formula	symmetry	system	method	result	lab value
Ag4VAl3O8	R-3m	-	PBE+U	a 5.890 Å; length of lattice vector c 17.83 Å	-
YScAlN3	P3m1	+0.8% [1-100] uniaxial strain	GGA-PBE	a 3.226 Å; length of lattice vector c 7.765 Å; ρ_calc 4.841 g/cm³; avg. NN distance rNN 2.224 Å; shortest bond length from Y to its first coordination sphere 2.360 Å; maximum distance from Y to its first-shell neighbors 2.372 Å	-
orthorhombic ruthenium ditelluride	-	-	GGA-PBE	a 5.365 Å; unit-cell edge length b 6.488 Å; length of lattice vector c 4.080 Å; ρ_calc 8.331 g/cm³; avg. NN distance rNN 2.658 Å; shortest bond length from Te to its first coordination sphere 2.658 Å	a = 5.292, b = 6.404, c = 4.012 Å (on the paper's own axes); RuTe2 (pyrite, Pa-3): density = 9.066 g/cm³
3R-moly disulfide	R3m	under 1 GPa pressure	PBE+D3(BJ)	a 3.144 Å; length of lattice vector c 17.71 Å; ρ_calc 5.259 g/cm³; avg. NN distance rNN 2.395 Å; shortest bond length from S to its first coordination sphere 2.395 Å; maximum distance from S to its first-shell neighbors 2.396 Å	MoS2 (3R, R3m) at ambient pressure: density = 5.0098 g/cm³ (single crystal); MoS2 (molybdenite-3R, R3m) at ambient pressure: a = 3.16, c = 18.45 Å
Tl2TeCl6	Fm-3m	-	LDA	a 9.708 Å; ρ_calc 5.438 g/cm³; avg. NN distance rNN 2.712 Å; shortest bond length from Te to its first coordination sphere 2.506 Å; maximum distance from Te to its first-shell neighbors 2.506 Å	a = 10.13 Å (K2PtCl6 type (J1_1))
BaAl4	I4/mmm	-	r²SCAN	a 4.559 Å; length of lattice vector c 11.33 Å; ρ_calc 3.458 g/cm³; avg. NN distance rNN 2.869 Å; shortest bond length from Ba to its first coordination sphere 3.496 Å; maximum distance from Ba to its first-shell neighbors 3.636 Å	a = 4.539, c = 11.17 Å (tetragonal), density = 3.54 g/cm³ (X-ray density)
La3YO6	Cm	under biaxial strain of +2% in the (001) plane	GGA-PBEsol	a 13.90 Å; unit-cell edge length b 3.935 Å; length of lattice vector c 6.545 Å; ρ_calc 6.351 g/cm³; avg. NN distance rNN 2.335 Å; shortest bond length from Y to its first coordination sphere 2.204 Å	-
CoWP	Pnma	-	GGA-PBE	a 5.792 Å; unit-cell edge length b 3.753 Å; length of lattice vector c 6.743 Å	-
CrSi (chromium monosilicide)	P6_3/mmc	nonmagnetic calculation	GGA-PBE	a 4.051 Å; length of lattice vector c 4.590 Å; ρ_calc 4.077 g/cm³; avg. NN distance rNN 2.295 Å	CrSi (cubic, P213): density = 5.43 g/cm³ (theoretical density)
ordered In0.5Ga0.5Te	I222	under biaxial strain of +2% in the (100) plane	GGA-PBE	a 6.924 Å; unit-cell edge length b 8.540 Å; length of lattice vector c 8.628 Å; ρ_calc 5.726 g/cm³; avg. NN distance rNN 2.902 Å; shortest bond length from In to its first coordination sphere 2.841 Å	-
Li2HfWO6	R3	+3.6% [0001] uniaxial strain	GGA-PBE	a 5.155 Å; length of lattice vector c 14.44 Å; ρ_calc 7.077 g/cm³; avg. NN distance rNN 1.970 Å; shortest bond length from Hf to its first coordination sphere 2.011 Å; maximum distance from Hf to its first-shell neighbors 2.195 Å	-
LaMn2F11	I4/mcm	-	PBE+U	a 8.746 Å; length of lattice vector c 10.45 Å	-
ordered Cs0.5K0.5	Pm-3m	-	r²SCAN	a 5.814 Å; ρ_calc 1.453 g/cm³; avg. NN distance rNN 5.035 Å; shortest bond length from Cs to its first coordination sphere 5.035 Å; maximum distance from Cs to its first-shell neighbors 5.035 Å	-
Tb2Fe9Ni3As7	P-6	-	GGA-PBE	a 9.399 Å; length of lattice vector c 3.769 Å	-
HfZr3Ti2N6	P-3m1	+3% [11-20] uniaxial strain	GGA-PBEsol	a 3.150 Å; length of lattice vector c 15.19 Å; ρ_calc 7.902 g/cm³; avg. NN distance rNN 2.185 Å; shortest bond length from N to its first coordination sphere 2.137 Å; maximum distance from N to its first-shell neighbors 2.298 Å	-
Hf3N2	R3m	-	GGA-PBE	a 3.189 Å; length of lattice vector c 23.82 Å; ρ_calc 13.38 g/cm³; avg. NN distance rNN 2.253 Å; shortest bond length from N to its first coordination sphere 2.237 Å; maximum distance from N to its first-shell neighbors 2.315 Å	-